Simulation summary

Crystal & Space group & System & Functional & Remark & Result & experiment \\
\hline
LaIrSiN & P4/nmm & - & DFT-PBEsol & - & density of states within about 0.4 eV of the Fermi energy 0.342 states/eV per atom & - \\
TiPSe & - & (001) slab, about 12 Å thick (on the ordered crystal's own axes), with Te for the outermost Se & LDA (VWN) & - & density of states within about 0.2 eV of the Fermi energy 0.360 states/eV per atom & - \\
Ga$_4$Al$_3$P$_3$Sb$_4$ & Cm, no. 8 & substitutional Te impurity at the P site (site 1 of 3), 1 in 9 & SOGGA11 & - & theoretical energy gap between occupied and unoccupied states 0.000 eV & - \\
yttrium lutetium tungsten nitride YLu$_3$W$_4$N$_{12}$ & C2, no. 5 & - & optPBE-vdW & doubtful: it includes the strain energy of another functional's geometry & ΔE$_f$ -1.13 eV atom⁻¹ & - \\
HfZr3Al2C2 & P3m1 & - & optB88-vdW & - & density of states within about 0.4 eV of the Fermi energy 0.381 states/eV per atom & - \\
hexagonal-diamond Ge & P63/mmc & Bi substituting for Ge, 1 in 48 & WC & - & theoretical energy gap between occupied and unoccupied states 0.000 eV & - \\
Ti3Fe2Ga & P4/mmm & (110) surface, 6.2 Å film & optB88-vdW & doubtful: it includes the strain energy of another functional's geometry & surface energy per unit area 2.20 J/m^2 & - \\
intermetallic SrAg$_9$Zn$_3$ & P$\bar{1}$, no. 2 & neutral vacancy on the Ag sublattice (12-fold site), 26-atom cell, from the pure elements & DFT-PBEsol & - & E$_{form}$ 0.94 eV & - \\
Cs2TlMnCl6 & - & (110) film, about 8 Å thick (on the ordered crystal's own axes) & DFT-r2SCAN & - & EA 5.57 eV & - \\
WMoSSe$_3$ & P2$_1$/m, no. 11 & free-standing 2D crystal, 2 layers & HSE06@PBE & - & theoretical direct band gap 2.005 eV & - \\
Mo$_5$S$_7$SeTe$_2$ & Cm, no. 8 & - & SOGGA & doubtful: it includes the strain energy of another functional's geometry & ΔE$_f$ -0.81 eV atom⁻¹ & - \\
sodium lanthanum thallium selenide NaLa$_2$TlSe$_4$ & P2/m, no. 10 & - & DFT-PBEsol & - & Se–neighbour distance averaged over the 6 closest atoms 3.099 Å & - \\
cobalt aluminum silicide Co$_2$AlSi$_2$ & P$\bar{3}$m1, no. 164 & substitutional In impurity at the Al site, 1 in 9 & DFT-r2SCAN & - & length of lattice vector a 3.924 Å; cell length c 4.583 Å; mean distance between the dopant and its 6 nearest neighbours 2.460 Å; lattice volume change on a per-atom basis 1.553 % & - \\
Ti5MnPt6 & Immm & (001) surface, 17.6 Å film & DFT-r2SCAN & doubtful & density of states within about 0.2 eV of the Fermi energy 0.726 states/eV per atom; spin polarization around the Fermi energy -1.85 %; largest atomic spin magnetic moment 4.066 Bohr magnetons & - \\
ordered Sn$_{0.8}$Ge$_{0.2}$Te(100) surface & I4, no. 79 & 4.9 Å film & DFT (LDA) & - & EA 4.08 eV & - \\
rubidium chromium vanadium chloride RbCrVCl$_6$ & P312, no. 149 & - & MACE-MPA-0 (machine-learned potential) & - & bulk modulus B 15 GPa & - \\
manganese aluminum silicide Mn$_2$AlSi & P4/mmm, no. 123 & substitutional Sb impurity at the Si site, 1 in 8 & PET-OMat-S (machine-learned potential) & - & substitutional energy 2.48 eV & - \\
molybdenum tin oxide MoSn$_2$O$_6$ & P4$_2$/mnm, no. 136 & (001) surface plane, 4.9 Å film & DFT-HSE06 & doubtful & EA 5.37 eV & - \\
intermetallic Sc$_3$Ir$_2$In$_3$(10$\bar{1}$0) surface & P$\bar{6}$2m, no. 189 & 12.8 Å film & HISS & doubtful & density of states within about 0.2 eV of the Fermi energy 0.494 states/eV per atom & - \\
neodymium aluminum hydride NdAlH$_6$ & R$\bar{3}$m, no. 166 & (11$\bar{2}$0) surface plane, 15.7 Å film & DFT-PBEsol & doubtful & EA 4.49 eV & - \\
Mg2AgInS4 & Cm & (010) surface, 4.1 Å film & PET-OMat-S (machine-learned potential) & - & surface energy per unit area 0.35 J/m^2 & - \\
CaLa2As2 & P4/mbm & - & DFT-PBEsol & - & stiffness matrix element C33 122.4 GPa; stiffness matrix element C44 41.09 GPa; Poisson's ratio ν$_H$ in the Hill approximation 0.240; polycrystalline P-wave velocity 4.453 km s⁻¹; aggregate shear-wave velocity V$_S$ 2.605 km s⁻¹; Debye temperature derived from elastic moduli 287.7 K & - \\
CaPtGeSi$_2$ & I4mm, no. 107 & substitutional As impurity at the Ge site, 1 in 9 & DFT-HSE06 & - & substitutional energy -0.22 eV & - \\
MoGeO$_2$(11$\bar{2}$0) surface & R$\bar{3}$m, no. 166 & 8.4 Å film & vdW-DF2 & doubtful: it includes the strain energy of another functional's geometry & surface energy per unit area 0.66 J/m^2 & - \\
intermetallic ScTa$_2$Ru(010) surface & Immm, no. 71 & 9.0 Å film & r²SCAN+SOC & - & density of states within about 0.2 eV of the Fermi energy 0.841 states/eV per atom & - \\
Pd7Ag & Fm-3m & neutral Ag vacancy, 32-atom cell & WC & - & density of states within about 0.4 eV of the Fermi energy 1.426 states/eV per atom & - \\
cubic inverse perovskite Ca$_3$SiO & - & - & DFT-HSE06 & - & theoretical largest eigenvalue gap in the neighborhood of the Fermi level 0.479 eV; theoretical energy gap between occupied and unoccupied states 0.479 eV & Ca3SiO (Pnma): band gap = 0.87 eV (powder, diffuse reflectance) \\
strontium magnesium palladium germanide SrMgPdGe$_2$ & I$\bar{4}$m2, no. 119 & substitutional In impurity at the Pd site, 1 in 5 & DFT-HSE06 & - & density of states within about 0.4 eV of the Fermi energy 0.223 states/eV per atom & - \\
titanium ruthenium phosphide TiRuP & P$\bar{6}$2m, no. 189 & (10$\bar{1}$0) surface plane, 16.1 Å film & DFT-r2SCAN & - & theoretical band gap 0.00 eV & bulk TiRuP (C22 (Fe2P type), P-62m): band gap = 0 eV (a metal, no gap) \\
HgAsP & R3m & (11-20) surface, 3.5 Å film & DFT-PBEsol & - & density of states within about 0.2 eV of the Fermi energy 0.413 states/eV per atom & - \\
intermetallic TiRu$_2$NiAl$_2$ & P4mm, no. 99 & substitutional Sn impurity at the Al site (next to 5 Al, 4 Ni, 4 Ru and 1 Ti), 1 in 8 & DFT-r2SCAN & - & length of lattice vector a 3.048 Å; cell length c 8.758 Å; mean distance between the dopant and its 14 nearest neighbours 2.800 Å; lattice volume change on a per-atom basis 1.979 % & - \\
La$_4$Pd$_3$PtP$_2$As$_2$O$_4$ & Fmm2, no. 42 & - & DFT-r2SCAN & - & average volume per atom 18.3 Å³ per atom & - \\